## BeCu2GeTe4 [I-42m]
HSE06 results
volume: 26 Å³/atom

## monoclinic Cu2HgGeSSe3 [Cm]
r2SCAN results
volume: 22 Å³/atom

## ScGaN2 [R3m]
r2SCAN results
volume: 13 Å³/atom

## bcc V
vdW-DF3-opt2 results
volume: 13 Å³/atom
measured: volume 13.88 Å³/atom (diffraction)

## rhombohedral V2CO [R3m]
PBEsol results
volume: 9 Å³/atom

## tetragonal Al-Ni compound Al5Ni [P4/mmm]
PBEsol results
volume: 15 Å³/atom

## tetragonal Ag3BiS4 (silver bismuth sulfide) [I-42m]
HISS results
volume: 25 Å³/atom

## ZrTi2Pd3Zn6 [Imm2]
HISS results
volume: 15 Å³/atom

## Li2GeSe3 [Imm2]
PET-OMAD-S (machine-learned potential) results
volume: 23 Å³/atom

## tetragonal Hf-Ir-Zn compound HfIr2Zn [P4/mmm]
OFR2 results
volume: 15 Å³/atom

## LaMnSbO6 [P312], -2% biaxial strain in the (10-10) plane
PBEsol results
volume: 13 Å³/atom

## rhombohedral BaTiO3
vdW-DF-cx results
volume: 13 Å³/atom
measured: volume 12.84 Å³/atom (diffraction)